Calculated properties

NiPtMo2 (P2/m); optB88-vdW; average volume per atom 15 Å3/atom
SbGaPAs (R3m); PET-OMAD-S (machine-learned potential); average volume per atom 27 Å3/atom
cubic perovskite calcium titanate, pressure: 6 GPa; DFT (PBE); average volume per atom 11 Å3/atom [measured: CaTiO3 (Pnma) at ambient pressure: volume = 11.17 Å³/atom (298 K, diffraction)]
Sb2Se2Te (R3m), biaxially strained by +1% in the (0001) plane; PET-MAD-S 1.6+D3(BJ) (machine-learned potential); average volume per atom 29 Å3/atom [measured: unstrained Sb2Se2Te (R3m): volume = 28.79 Å³/atom (diffraction)]
Ti2LaKO6 (Amm2), pressure: 4 GPa; DFT-LDA; average volume per atom 11 Å3/atom
VSi3C4 (P3m1); GFN1-xTB (tight binding); average volume per atom 11 Å3/atom
InZnScO4 (R3m), biaxially strained by +2.25% in the (11-20) plane; MACE-MPA-0 (machine-learned potential); average volume per atom 13 Å3/atom
CuCoGeSi (Pmc21), +2.4% [010] uniaxial strain; PET-OMat-S (machine-learned potential); average volume per atom 13 Å3/atom